LiB(OH)4 (Pbca): theory against experiment

### Formation energy
| source | value | notes |
|---|---|---|
| r2SCAN | -1.664 eV/atom | calculated |
| measured | -1627.5 kJ/mol, or -1.6867 eV/atom | formation enthalpy |

### Volume
| source | value | notes |
|---|---|---|
| r2SCAN | 7.61 Å³/atom | calculated |
| measured | 7.80 Å³/atom | diffraction |
| measured | 7.76 Å³/atom | 120 K, diffraction |

### Density
| source | value | notes |
|---|---|---|
| r2SCAN | 1.87 g/cm³ | calculated |
| measured | 1.79 g/cm³ | - |
| measured | 1.8 g/cm³ | 298 K |
| measured | 1.825 g/cm³ | orthorhombic |